{"formula": "BaSrCaFeO5", "sg": "Imm2", "xc": "PET-OMat-S (machine-learned potential)", "bulk modulus [GPa]": 96}
{"formula": "Ag2CuSbS4", "sg": "I-42m", "xc": "WC", "bulk modulus [GPa]": 67}
{"formula": "LiMgBi", "sg": "R-3m", "xc": "r2SCAN meta-GGA", "bulk modulus [GPa]": 32}
{"formula": "Pb2P2Te5", "sg": "P-3m1", "xc": "DFT-LDA", "bulk modulus [GPa]": 52}
{"formula": "Nb5Ni", "sg": "Cmmm", "xc": "DFT (PBEsol)", "bulk modulus [GPa]": 189}
{"formula": "ZrSnC2", "sg": "P3m1", "xc": "PET-OMAD-S (machine-learned potential)", "bulk modulus [GPa]": 137}
{"formula": "Na2AgTlCl6", "sg": "R3", "xc": "PET-OMat-S (machine-learned potential)", "bulk modulus [GPa]": 26}
{"formula": "strontium metagermanate", "sg": "Pm-3m", "case": "under 10 GPa", "experimental value": "SrGeO3 (Pm-3m) at ambient pressure: bulk modulus 194 GPa (powder X-ray diffraction in a diamond anvil cell)", "xc": "AFQMC", "bulk modulus [GPa]": 247}
{"formula": "Li5CuO4", "sg": "C2/m", "xc": "DFT (PBEsol)", "bulk modulus [GPa]": 84}
{"formula": "Ag3TlTiS4", "sg": "P-43m", "xc": "PET-OMat-S (machine-learned potential)", "bulk modulus [GPa]": 35}
{"formula": "MgAg2SiTe4", "sg": "I-42m", "xc": "PET-OMat-S+D3(BJ) (machine-learned potential)", "bulk modulus [GPa]": 44}
{"formula": "SrCu2P4", "sg": "I4/mmm", "xc": "PET-MAD-S 1.6 (machine-learned potential)", "bulk modulus [GPa]": 82}
{"formula": "ZnIn3PSe4", "sg": "P1", "xc": "PET-MAD-S 1.6 (machine-learned potential)", "bulk modulus [GPa]": 35}
{"formula": "LuAlBr2Cl4", "sg": "P1", "xc": "rVV10", "bulk modulus [GPa]": 18}
{"formula": "Sc3Y2N5", "sg": "Immm", "xc": "DFT (PBEsol)", "bulk modulus [GPa]": 192}
{"formula": "Ba2SrV2O8", "sg": "R-3m", "xc": "PET-OMat-S+D3(BJ) (machine-learned potential)", "bulk modulus [GPa]": 77}